Computed values

costibite (cobalt sulfoantimonide), 2.5 GPa by PBEsol -> volume 16.2 Å³ per atom [expt.: CoSbS (Pmn21) at ambient pressure: volume = 17.15 Å³/atom (diffraction)]
trigonal HfZrSnS6 (space group P3m1, #156) by PBE+D3(BJ) -> a-axis lattice constant 3.632 Å, lattice parameter c 17.28 Å, mass per unit volume 4.885 g/cm^3, average nearest-neighbor distance 2.557 Å, shortest Zr–neighbor distance in the first coordination shell 2.556 Å, largest Zr–ligand distance in the first coordination shell 2.557 Å
orthorhombic lead zirconate titanate 50/50 (space group Pmm2, #25) by PBE -> formation energy -2.39 eV atom⁻¹
HfWO4 (space group I-4m2) by PBE -> average DOS within approximately ±0.2 eV of the Fermi level 0.398 states/eV per atom
trigonal HfAlN (space group P31m, #157) by MACE-MPA-0 (machine-learned potential) -> VRH shear modulus G 57.94 GPa, polycrystalline Young's modulus (Hill) 156.3 GPa, C11 244.8 GPa, C12 125.0 GPa, C13 128.3 GPa, C33 301.6 GPa
rhombohedral BaAl2B2O7 (space group R32, #155), -3% (0001) biaxial strain by PBEsol -> volume 14.5 Å³ per atom
CuPt-ordered Ga2PAs (space group R3m) by PBE -> a-axis lattice constant 3.977 Å, lattice parameter c 19.49 Å, mass per unit volume 4.578 g/cm^3, average nearest-neighbor distance 2.411 Å
hexagonal aluminium diboride (space group P6/mmm, #191), +2.25% (10-10) biaxial strain by PBEsol -> lowest q = 0 optical phonon frequency ν_opt (minus sign if imaginary) 250.7 cm⁻¹
bcc elemental iron (space group Im-3m, #229) by SevenNet-0 (machine-learned potential) -> VRH shear modulus G 55.56 GPa, polycrystalline Young's modulus (Hill) 139.7 GPa, C11 120.9 GPa, C12 83.15 GPa, C44 110.1 GPa, ν (Hill average) 0.257 [expt.: shear modulus = 82 GPa (α, 293 K), Young's modulus = 210 GPa (α, 293 K), C11 = 241 GPa (α, 298 K), C12 = 140 GPa (α, 298 K), C44 = 116.4 GPa (bcc, single crystal, 298 K), Poisson's ratio = 0.293 (293 K)]
orthorhombic YBa2Cu3O7 by r²SCAN+D3(BJ) -> average DOS within approximately ±0.4 eV of the Fermi level 0.247 states/eV per atom
ZnAl (space group R-3m), +2% biaxial strain in the (0001) plane by PBE -> average DOS within approximately ±0.2 eV of the Fermi level 0.317 states/eV per atom, average Fermi velocity 14.15 10⁵ m/s, direction-averaged in-plane stress σip (positive for tension) 1.846 GPa
orthorhombic ZrSi3O8 (space group Cmmm, #65) by MACE-MPA-0 (machine-learned potential) -> K0 245 GPa
Ti8Si7Ge (space group P2/m), +1.2% uniaxial strain along [100] by PBE -> volume 14.9 Å³ per atom
trigonal YHfZr2 (space group P3m1, #156) by PBE -> a-axis lattice constant 3.306 Å, lattice parameter c 31.63 Å, mass per unit volume 7.488 g/cm^3, average nearest-neighbor distance 3.187 Å
trigonal ZrNb2N3 (space group P-3m1, #164) by PBE (remark: doubtful: it includes the strain energy of another functional's geometry) -> formation energy -1.43 eV atom⁻¹
fluorite-type Al2Cu, +3% (001) biaxial strain by EAM (force field) -> energy relative to the unstrained structure 27.72 meV atom⁻¹, direction-averaged in-plane stress σip (positive for tension) 8.987 GPa
orthorhombic HMnO2 (space group Pmn2_1, #31) by r²SCAN+rVV10 (remark: not the ground state) -> largest single-site spin moment (m_max) 3.312 Bohr magnetons
orthorhombic Li2AgCl3 (space group Immm, #71), +0.8% (100) biaxial strain by HSE06 -> computed bandgap 4.17 eV
trigonal WMoS3Te (space group P3m1, #156), -1.5% (0001) biaxial strain by HSE06 -> computed minimum direct band gap 1.443 eV
WS3 (space group Pm-3m) by r²SCAN (remark: doubtful: it includes the strain energy of another functional's geometry) -> ΔE relative to P6/mmm 48.13 meV atom⁻¹
Ta3VN4O4 (space group Cm), -3% uniaxial strain along [010] by r²SCAN -> a-axis lattice constant 13.00 Å, b lattice parameter 3.740 Å, lattice parameter c 6.639 Å, mass per unit volume 7.695 g/cm^3, average nearest-neighbor distance 1.882 Å, shortest Ta–neighbor distance in the first coordination shell 1.867 Å
orthorhombic FeNiB (space group Ima2, #46), 16 GPa by PBEsol -> a-axis lattice constant 4.108 Å, b lattice parameter 4.915 Å, lattice parameter c 4.893 Å, mass per unit volume 8.427 g/cm^3, average nearest-neighbor distance 2.080 Å, shortest B–neighbor distance in the first coordination shell 2.054 Å
rock-salt barium monoselenide by GW (G₀W₀@PBE) -> computed bandgap 2.98 eV [expt.: band gap = 3.42 eV (NaCl type, single crystal, 2 K, indirect, X conduction band to Γ valence band)]
SnIn2Se4, ultrathin sheet by rev-vdW-DF2 -> formation energy -0.44 eV atom⁻¹
matlockite-type BaFCl, 1 GPa by PET-OMat-S (machine-learned potential) -> volume 23.8 Å³ per atom [expt.: BaFCl (P4/nmm) at ambient pressure: volume = 23.25 Å³/atom (diffraction)]
cubic Sr2CaMoO6 (space group Fm-3m, #225) by PBEsol -> me* 0.82 m_0
SnGeO4 (space group Cmmm), +2% biaxial strain in the (001) plane, other dimensions held by CHGNet 0.3.0 (machine-learned potential) (remark: without LO-TO splitting) -> highest optical phonon frequency at Γ 679 cm⁻¹
rhombohedral NiPt (space group R-3m, #166), +2% (0001) biaxial strain by PBE (remark: doubtful) -> energy relative to the unstrained structure 12.94 meV atom⁻¹
rhombohedral AlGa3P4 (space group R3m, #160) by PBEsol -> formation energy -0.45 eV atom⁻¹
monoclinic SnGeSSe (space group Pm, #6), +1.5% (001) biaxial strain by r²SCAN+rVV10 -> largest S–ligand distance in the first coordination shell 2.643 Å, lattice strain Δd/d0 of the (001) planes -0.872 %
Co2GeSi (space group P21), +0.5% biaxial strain in the (001) plane by PBEsol -> volume 11.4 Å³ per atom
rhombohedral germanium(II) telluride, +0.8% (11-20) biaxial strain by HSE03 -> computed minimum direct band gap 0.751 eV